Calculations on KIrTe2 in R-3m with hybrid DFT (HSE06) yield a calculated direct band gap of 1.73 eV.

With HSE06+D3, we obtain for LiScIn2F6 in Fm-3m, No. 225 a calculated direct band gap of 3.95 eV, a density of 4.60 g/cm³ and an energy above the convex hull of competing phases of 111 meV per atom.

With hybrid DFT (HSE06), we obtain for Si5O(PO4)6 (silicon oxide phosphate) in R-3, No. 148 a calculated direct band gap of 7.85 eV.

Calculations on Na9H4F5 in C2/m, No. 12 with HSE06+D3 yield a calculated direct band gap of 5.94 eV, a density of 2.34 g/cm³ and an energy above the convex hull of competing phases of 5 meV per atom.

Calculations on BeBrCl in Cmmm, No. 65 with hybrid DFT (HSE06) yield a calculated direct band gap of 6.78 eV.

Calculations on half-Heusler yttrium platinum antimonide with hybrid DFT (HSE06) yield a calculated direct band gap of 0.79 eV. When it is measured, the band gap is 0.16 eV (high-temperature resistivity).

Calculations on PbInBr3 in Cmcm, No. 63 with hybrid DFT (HSE06) yield a calculated direct band gap of 2.79 eV.

Calculations on rutile-type ZrO2 in P42/mnm with DFT (PBEsol) yield a calculated direct band gap of 3.61 eV. As measured, ZrO2 (monoclinic, P21/c) has a smallest direct gap of 5.3 eV (electron energy loss spectroscopy).

Calculations on Os4GeSi3 in R3, No. 146 with hybrid DFT (HSE06) yield a calculated direct band gap of 1.14 eV.

With r²SCAN+rVV10, we obtain for Cs2C2 (caesium acetylide) in Immm, No. 71 a calculated direct band gap of 3.06 eV.

With HSE06+D3, we obtain for GaAlSeS2 in Imm2 a calculated direct band gap of 3.67 eV, a density of 3.41 g/cm³ and an energy above the convex hull of competing phases of 72 meV per atom.

Calculations on Hg6(PF6)Te4F3 in R3, No. 146 with hybrid DFT (HSE06) yield a calculated direct band gap of 3.60 eV.

With hybrid DFT (HSE06), we obtain for Zn2TiO4 in Imma a calculated direct band gap of 3.53 eV, a density of 5.31 g/cm³ and an energy above the convex hull of competing phases of 39 meV per atom. When Zn2TiO4 (cubic inverse spinel, Fd-3m) is measured, the optical gap is 3.56 eV (direct Tauc plot, phase assigned within multiphase powder, diffuse reflectance Tauc plot). When Zn2TiO4 (spinel, Fd-3m) is measured, the density is 5.12 g/cm³.

Calculations on PbHg2SeS2 in C2 with HSE06+D3 yield a calculated direct band gap of 1.81 eV, a density of 8.42 g/cm³ and an energy above the convex hull of competing phases of 27 meV per atom.

With hybrid DFT (HSE06), we obtain for MgSiF6 (magnesium fluosilicate) in R-3, No. 148 a calculated direct band gap of 10.41 eV.

Calculations on KNaMgGeO4 in I-4 with DFT (PBEsol) yield a calculated direct band gap of 3.62 eV.

With hybrid DFT (HSE06), we obtain for Cs2Hg3Se4 in C222 a calculated direct band gap of 1.22 eV. When Cs2Hg3Se4 (Ibam) is measured, the band gap is 2.1 eV.

With hybrid DFT (HSE06), we obtain for SbOCl (antimony chloride oxide) in P21/c, No. 14 a calculated direct band gap of 3.61 eV.

Calculations on HfGeTe4 in Cmc21, No. 36 with hybrid DFT (HSE06) yield a calculated direct band gap of 0.77 eV.

Calculations on Al2TeS4 in P42/mnm with hybrid DFT (HSE06) yield a calculated direct band gap of 3.32 eV.

With r²SCAN+rVV10, we obtain for trirutile magnesium antimonate a calculated direct band gap of 2.16 eV. Measurements on it find an optical gap of 4.3 eV (powder, optical).

With hybrid DFT (HSE06), we obtain for NiHfS2 in P63mc, No. 186 a calculated direct band gap of 1.20 eV.

Calculations on vacancy-ordered double perovskite cesium hexabromozirconate with hybrid DFT (HSE06) yield a calculated direct band gap of 3.88 eV. In experiments on Cs2ZrBr6 (Fm-3m), the optical gap is 3.76 eV (nanostructure, UV-visible absorption onset).

With hybrid DFT (HSE06), we obtain for AcPO4 in I41/a, No. 88 a calculated direct band gap of 7.60 eV.

With hybrid DFT (HSE06), we obtain for Sn(SeO3)2 in P21/c a calculated direct band gap of 5.25 eV.

With hybrid DFT (HSE06), we obtain for MgIn2Te4 (magnesium indium telluride) in P-42m, No. 111 a calculated direct band gap of 1.62 eV.

With hybrid DFT (HSE06), we obtain for CdXe3 in P63/mmc, No. 194 a calculated direct band gap of 4.11 eV.

Calculations on stibioclaudetite (SbAsO3) with HSE06+D3 yield a calculated direct band gap of 4.56 eV, a density of 5.24 g/cm³ and an energy above the convex hull of competing phases of -13 meV per atom.

With hybrid DFT (HSE06), we obtain for BaAl2O(BO3)2 in R32 a calculated direct band gap of 6.42 eV, a density of 3.02 g/cm³ and an energy above the convex hull of competing phases of -2 meV per atom. Measurements on it find an optical gap of 6.19 eV.

Calculations on Cs2Rb3AgSb2 in R-3m, No. 166 with hybrid DFT (HSE06) yield a calculated direct band gap of 1.60 eV and a bandgap calculated with spin–orbit coupling (SOC) of 1.42 eV.

Calculations on HgInF4 in P-1, No. 2 with hybrid DFT (HSE06) yield a calculated direct band gap of 4.22 eV and a bandgap calculated with spin–orbit coupling (SOC) of 3.84 eV.

Calculations on α-strontium metatantalate with hybrid DFT (HSE06) yield a calculated direct band gap of 4.86 eV. In the lab, it shows a band gap of 4.4 eV (orthorhombic).